PBEsol predicts that monoclinic Cu4In3AlO8 (P2/m, #10) (uniaxial strain ε = -0.5% along [001]) (remark: doubtful) has a hole mass (harmonic mean over directions) of 3.163 m_e. MACE-MPA-0 (machine-learned potential) predicts that hexagonal Ta2Ga (P63/mmc, #194) (remark: without LO-TO splitting) has a highest zone-center phonon of 216 cm⁻¹. PBEsol gives cubic ReNi2Si (Fm-3m, #225) (remark: without LO-TO splitting) a highest zone-center phonon of 244 cm⁻¹. rigid-ion Morse (force field) predicts that SnSi2O6 (C2) (-3% uniaxial strain along [100]) has a lowest optical phonon at the zone centre (negative if imaginary) of 122.6 cm⁻¹. GFN1-xTB (tight binding) predicts that rhombohedral Si5C3 (R3m, #160) (pressure: 2 GPa) (remark: doubtful: it relaxed to a cell whose proportions differ from the given one's by over 8%) has a volume of 13.1 Å³ per atom. MACE-MPA-0 (machine-learned potential) predicts that Chevrel-phase NaMo6Se8 (ε_biax = +3% in the (10-10) plane) has a volume of 22.3 Å³ per atom. When unstrained NaMo6Se8 (R-3) is measured, the volume is 20.66 Å³/atom (300 K, diffraction). LDA predicts that PdN6H12O4 (C2/m) (remark: doubtful: it includes the strain energy of another functional's geometry) has a formation energy of -0.67 eV per atom. PW91 gives tetragonal Cs2InBiCl6 (P4/mmm, #123) (remark: doubtful) a density of states within about 0.2 eV of the Fermi level of 0.168 states/eV per atom.